First-principles data

Compound; Symmetry; System; Theory; Remark; Result; expt.
CsB3O5; No. 19; at the r2SCAN geometry; QSGW; -; calculated least direct gap 10.58 eV; optical gap = 7.42 eV (absorption edge)
rocksalt VN; -; -; optB88-vdW; -; bulk modulus 321 GPa; VN (B1, Fm-3m): bulk modulus = 268 GPa (film on MgO substrate)
CaI2; P-3m1; -; PBE; -; "lattice constant a 4.544 Å; lattice constant c 7.864 Å"; a = 4.48 Å (CdI2 type)
NaCl-type UN; -; -; BEEF-vdW; -; lattice constant a 4.908 Å; a = 4.88 Å (face-centred cubic)
AgPd(IO3)3; P-1; on the r2SCAN structure; evGW0; -; calculated band gap 3.95 eV; -
NaYbP2S6; P-1; -; r2SCAN; -; cohesive energy 3.74 eV per atom; -
Cs2Ag2TiS4; P42/mcm; -; optB88-vdW; -; formation energy -1.13 eV per atom; -
LiSrBO3; No. 14; -; LDA; -; formation energy -2.94 eV per atom; -
potassium niobium sulfide K4Nb2S11; No. 29; after r2SCAN+rVV10 structural relaxation; r2SCANh; -; calculated least direct gap 2.24 eV; -
calcium carbide CaC2; No. 139; -; SCAN; -; volume 15.8 Å³ per atom; CaC2 (P-1): volume = 16.32 Å³/atom (diffraction)
barium gadolinium copper oxide BaGd2CuO5; No. 62; -; PBE+D3; -; "lattice constant a 12.267 Å; lattice constant b 5.715 Å; lattice constant c 7.229 Å"; a = 12.321, b = 5.724, c = 7.226 Å (diffraction, on the paper's own axes)
rhombohedral TiF3; No. 167; -; PBE0; -; "lattice constant a 5.569 Å; lattice constant c 13.659 Å"; a = 5.434, c = 13.642 Å (diffraction)
double perovskite Ba2GdNbO6; No. 87; -; revPBE; of the electrons alone, at long wavelengths; "refractive index 2.22; birefringence 0.0210"; -
ThOSe; No. 129; at the r2SCAN geometry; r2SCAN with independent particles and HSE06's gap, where absorption reaches 1 per μm; -; calculated optical gap 2.70 eV; band gap = 1.65 eV (single crystal, single-crystal optical absorption)
Heusler Ru2HfSn; Fm-3m; -; r2SCAN+D4; -; calculated band gap 0.00 eV; -
LaRu4Sb12; Im-3; -; r2SCANh; -; formation energy -0.47 eV per atom; -